Calculated properties

At the r2SCANh level, Ba7ZnSn12O32 [Cm] shows a volume of 16.1 Å³/atom. At the r2SCAN+rVV10 level, Sc2OsAu [Fm-3m] shows a volume of 17.5 Å³/atom. According to r2SCAN+D3, As2Te2S [R-3m] (orbitals: As S Te) has a share of Te p at the bottom of a free layer's empty states of 24 %. At the r2SCAN+rVV10 level, KAg2PS4 [I-42m] shows a density of 3.89 g/cm³, an energy above competing phases of -22 meV/atom and a cohesive energy of 3.48 eV/atom. At the r2SCAN meta-GGA level, VIr2 [P4/mmm] shows a bulk modulus of 323 GPa. At the r2SCAN meta-GGA level, ScZr2In [I4/mmm] (face: (1 1 2)) shows a surface energy of the lowest termination of (112) of 1.28 J/m² and a work function of the lowest termination of (112) of 3.84 eV. According to r2SCAN meta-GGA, PbB2Se4 (100) [P21/c] has a surface energy of 0.01 J/m2. At the r2SCAN+rVV10, for its lowest face level, Rb2AuCd [R3m] shows a surface energy of 0.10 J/m² and a work function of 2.08 eV. At the r2SCANh level, Y7InTa24N48 [Cm] shows a formation energy of -1.33 eV/atom. According to r2SCAN meta-GGA, the (101) surface of TaBO4 [I41/amd] has an adsorption energy of NH3 on a metal or metalloid ion of -0.82 eV. At the r2SCAN meta-GGA level, YNiIn [P-62m] shows a volume of 20.0 Å³/atom. At the the study of adsorption in HSE06 (starting from r2SCAN's structures) level, lithium lanthanum tungstate (100) [P-1] shows an adsorption energy of H by HSE06 of 0.52 eV. At the the study of a defect (r2SCAN+rVV10, against HSE06's band edges) level, a H interstitial defect (H_i) in CuAu-ordered InGaSb2 shows a defect's formation energy in mid-gap, under the growth that favours it of 1.83 eV. At the r2SCAN+rVV10 level, CaHg2ZnTe4 [I-4] shows a magnetic moment of 0.00 μB/atom. According to r2SCAN+U, Li4Cr2Ti3V3O16 [P1] has a magnetic moment of 0.00 μB/atom. According to r2SCAN+rVV10, without spin-orbit coupling, averaged at 300 K, over all directions, BaSrZnWO6 [F-43m] has a mean hole mass of 0.86 mₑ. According to r2SCANh, La12Ag3CuGe4S28 [P3] has a calculated band gap of 2.78 eV. According to HSE06 hybrid DFT, Sr8P5F [I-4] has a calculated least direct gap of 1.70 eV and a calculated band gap with spin-orbit coupling of 1.68 eV. At the r2SCAN meta-GGA level, the (10-12) surface of K2NaCl3 [P-3m1] shows an ionization potential of 6.57 eV. Experimentally, In0.5Ga0.5N (alloy, wurtzite, P63mc) has a band gap of 1.75 eV (film, 295 K, optical absorption). At the GW (G0W0@r2SCAN) level, InGaN2 [Pmc21] (start: r²SCAN) shows a calculated band gap of 1.65 eV. According to r2SCAN meta-GGA, InGaTe [P21/m] has a volume of 29.5 Å³/atom. According to r2SCAN+rVV10, half-Heusler titanium nickel tin (210) (without spin polarization) has a surface energy of 2.39 J/m2. According to r2SCAN meta-GGA, Ba4O3 (210) [Pm-3m] (remark: perhaps lowered by a distortion) has a surface energy of 0.37 J/m2. According to r2SCAN meta-GGA, MnTaO4 [I41md] has a volume of 11.1 Å³/atom. At the HSE06 hybrid DFT level, Zn2SiSe4 [I-4] shows a calculated band gap of 2.82 eV. At the G0W0@r2SCAN level, SrLaInO4 [Pca21] shows a calculated band gap by G0W0 of 4.81 eV. At the DFT-LDA level, Hf2GeN [P63/mmc] (compare: mixture) shows a volume in LDA of 14.54 Å³ per atom and a formation energy in LDA of -1.357 eV per atom. According to HSE06+D3, Bi2OSe2 [P4/nmm] has a calculated band gap of 1.02 eV. At the r2SCAN+rVV10 level, Sc2CO [R-3m] shows a calculated band gap of 0.00 eV. At the r2SCAN+U level, Zn15NiW8O32 [P1] shows a formation energy of -1.68 eV/atom. According to r2SCAN0, Ba7Sr8VO16 [R-3m] has a density of 5.61 g/cm³ and an energy above competing phases of 70 meV/atom. According to r2SCAN+rVV10, Hf6Zr3N [Cmc21] (remark: 33% if the elements aren't told apart) has a share of the equilibrium shape on its main form of face of 22 %.